{"compound": "orthorhombic Ta5NbC6", "space_group": "Pmmm", "system": "molybdenum-on-tantalum substitution (site 3 of 3), 20% Mo doping", "method": "vdW-DF2", "density of states within about 0.4 eV of the Fermi level [states/eV per atom]": 0.421}
{"compound": "trigonal Sn3Ge5Si4", "space_group": "P3m1", "system": "neutral tin vacancy (next to 3 Ge and 1 Si), 36-atom supercell, referenced to the pure elements", "method": "PBEsol", "remark": "doubtful: the cell isn't fully relaxed", "formation energy [eV]": 0.51}
{"compound": "orthorhombic ordered Hg0.8Zn0.2Te", "space_group": "Imm2", "method": "PET-OMat-S+D3(BJ) (machine-learned potential)", "remark": "without LO-TO splitting", "highest zone-center phonon frequency [cm⁻¹]": 174}
{"compound": "trigonal IrAl", "space_group": "P3m1", "system": "ε_biaxial = -3%, strain plane (0001)", "method": "PBEsol", "density of states within about 0.4 eV of the Fermi level [states/eV per atom]": 0.547}
{"compound": "monoclinic Zr2Nb3C2N3", "space_group": "Cm", "method": "r²SCAN", "theoretical band gap [eV]": 0.00}
{"compound": "tetragonal GaSn", "space_group": "I-4m2", "method": "r²SCAN", "density of states within about 0.4 eV of the Fermi level [states/eV per atom]": 0.502}
{"compound": "ZrSnTe4", "system": "neutral tin vacancy in a sheet, 36-atom supercell, referenced to the pure elements", "method": "PBEsol", "remark": "doubtful: it includes the strain energy of another functional's geometry", "formation energy [eV]": 1.88}
{"compound": "tetragonal Nb3MoCN2 (100)", "space_group": "I4mm", "system": "t_film = 6.5 Å", "method": "r²SCAN", "surface energy [J/m²]": 1.64}
{"compound": "tetragonal ordered Cd0.5Zn0.5Se", "space_group": "P-4m2", "system": "neutral zinc vacancy, 32-atom supercell at +3% equibiaxial strain parallel to (001), pure elements as reservoirs", "method": "PET-OMat-S (machine-learned potential)", "formation energy [eV]": 3.16}
{"compound": "Ga2AlP2Sb", "system": "slab model of the (11-20) surface, thickness ≈ 8 Å, indices referred to the ordered cell", "method": "HSE06@PBE", "theoretical band gap [eV]": 1.47}
{"compound": "monoclinic ordered Cs0.5K1.5Se3", "space_group": "Cm", "method": "PBE", "hole mass (harmonic mean over directions) [m_e]": 1.941, "shear modulus (Hill average) [GPa]": 7.03, "Young's modulus (Hill average) [GPa]": 17.80, "highest zone-centre vibration of the computed cell [cm⁻¹]": 240.9, "energy of mixing from Cs2Se3 and K2Se3 in the Cmc21 structure [meV/atom]": 4.956, "Poisson's ratio (Hill average)": 0.266}
{"compound": "orthorhombic CoPtSi2 (010)", "space_group": "Pmc2_1", "system": "t_film = 11.8 Å", "method": "MACE-MPA-0 (machine-learned potential)", "surface energy [J/m²]": 1.89}
{"compound": "Ga4AlAs5", "space_group": "I-4", "system": "neutral Al-on-Ga antisite, 30-atom cell, from the pure elements", "method": "PET-OMAD-S (machine-learned potential)", "formation energy [eV]": -0.23}
{"compound": "orthorhombic PdNi3", "space_group": "Pmmm", "method": "PBEsol", "remark": "without LO-TO splitting", "highest zone-center phonon frequency [cm⁻¹]": 273}
{"compound": "orthorhombic Pb3S2Se (010)", "space_group": "Immm", "system": "t_film = 6.0 Å", "method": "PBEsol", "ionization potential [eV]": 4.40}
{"compound": "alpha′-CoFe (110)", "system": "t_film = 12.1 Å", "method": "PBE", "work function [eV]": 4.84}
{"compound": "trigonal CuZnS2", "space_group": "P3m1", "system": "gold-on-copper substitution, +2% biaxial strain in the (0001) plane, 1/9 doping", "method": "PBEsol", "lattice constant a [Å]": 3.741, "lattice constant c [Å]": 6.136, "mean distance from the doped site to its 4 nearest neighbours [Å]": 2.416, "change in volume per atom [%]": 0.781}
{"compound": "TaReS2Te2", "space_group": "Imm2", "system": "(110) surface, 10.2 Å film", "method": "PBEsol", "surface energy [J/m²]": 0.59}
{"compound": "ilmenite LiNbO3", "method": "r²SCAN", "volume [Å³ per atom]": 11.1, "expt.": "volume 11.26 Å³/atom (diffraction)"}
{"compound": "orthorhombic FeB (001)", "space_group": "Cmcm", "system": "t_film = 7.4 Å", "method": "PET-OMat-S (machine-learned potential)", "surface energy [J/m²]": 3.03}
{"compound": "NbW2S3Se3", "system": "neutral tungsten vacancy (site 2 of 2) in a sheet, 27 atoms per supercell", "method": "PBEsol", "remark": "doubtful", "work function [eV]": 5.55}
{"compound": "La4Zr3O12", "space_group": "R-3", "method": "r²SCAN", "formation energy [eV per atom]": -3.82}
{"compound": "double perovskite Ba2ZnWO6", "method": "GW (G0W0 from PBE)", "theoretical band gap [eV]": 4.38}
{"compound": "monoclinic Sn3GeSi2N8", "space_group": "Pm", "system": "neutral silicon vacancy (site 2 of 2), 28 atoms per supercell", "method": "PBEsol", "remark": "doubtful: the moment doesn't fit the electron count, so bands are partly filled on this k-mesh", "net spin moment of the cell [μB]": 2.5, "largest spin moment on one atom [μB]": 0.608}
{"compound": "monoclinic InGa5N6", "space_group": "Cm", "method": "PBE", "volume [Å³ per atom]": 12.4}
{"compound": "C15 ScIr2", "space_group": "Fd-3m", "system": "Pt substituting for Ir, 25% Pt", "method": "PBEsol", "density of states within about 0.4 eV of the Fermi level [states/eV per atom]": 0.852}
{"compound": "monoclinic ordered Ge1.25Si0.75C", "space_group": "Pm", "system": "neutral carbon vacancy (site 4 of 4), 24 atoms per supercell", "method": "PBE", "density of states within about 0.4 eV of the Fermi level [states/eV per atom]": 0.130}
{"compound": "γ-Si3N4", "system": "gallium-on-silicon substitution (4-fold site), 1 out of 12", "method": "LAK", "remark": "doubtful: it includes the strain energy of another functional's geometry", "substitution energy [eV]": 3.21}
{"compound": "H4MgMnO4", "system": "sheet", "method": "HSE06", "remark": "not the ground state", "electron affinity [eV]": 1.28}
{"compound": "trigonal AuCoAs2 (11-20)", "space_group": "P-3m1", "system": "t_film = 7.7 Å", "method": "PBEsol", "density of states within about 0.2 eV of the Fermi level [states/eV per atom]": 0.662}
{"compound": "orthorhombic ordered ZnS0.5Se0.5 (010)", "space_group": "Pmc2_1", "system": "t_film = 6.8 Å", "method": "SevenNet-0 (machine-learned potential)", "surface energy [J/m²]": 0.31}
{"compound": "InTe", "space_group": "C2/m", "system": "(010) surface, 8.9 Å film", "method": "PBEsol", "theoretical smallest direct gap [eV]": 0.671, "expt.": "bulk InTe (I4/mcm): band gap 0.22 eV (polycrystal, optical absorption)"}